DFT results

| formula | space group | functional | bandgap (r2SCAN, SOC included) [eV] | expt. |
|---|---|---|---|---|
| monoclinic BiYO3 | C2/m | r2SCAN + spin-orbit coupling | 2.48 | BiYO3 (defective fluorite-type cubic, Fm-3m): smallest direct gap 3.6 eV (film, spectroscopic ellipsometry and optical transmission) |
| tetragonal tin monoxide | I4/m | r2SCAN + spin-orbit coupling | 1.32 | SnO (P4/nmm): band gap 0.7 eV (indirect, approximate) |
| monoclinic Ag2TeSe2S | Cc | r2SCAN + spin-orbit coupling | 0.47 | - |
| Na3Li2Br3Cl2 | I4/mmm | r2SCAN + spin-orbit coupling | 4.91 | - |
| C14H12Cl4Sn | C2/c | r2SCAN + spin-orbit coupling | 3.07 | - |
| C30H30ClNO6S | P1 | r2SCAN + spin-orbit coupling | 2.84 | - |
| monoclinic Sn3Hg2S8 | C2/m | r2SCAN + spin-orbit coupling | 1.03 | - |
| monoclinic NaCdIn2P3O12 | C2/c | r2SCAN + spin-orbit coupling | 3.97 | - |
| orthorhombic Zn3Cs2SiAs4 | C222 | r2SCAN + spin-orbit coupling | 0.33 | - |
| Na2ThSnTe4 | P2/m | r2SCAN + spin-orbit coupling | 0.96 | - |
| monoclinic Tl2TeI4Cl2 | C2/m | r2SCAN + spin-orbit coupling | 1.61 | - |
| hexagonal Pb7Br2F12 | P-6 | r2SCAN + spin-orbit coupling | 4.01 | - |